First-principles data

DFT (LDA) gives cubic InN a K0 of 147 GPa. Experiment gives InN (P63mc) a bulk modulus of 126 GPa (powder). PET-OMat-S (machine-learned potential) gives PdRuSi2 [P21/m] a K0 of 169 GPa.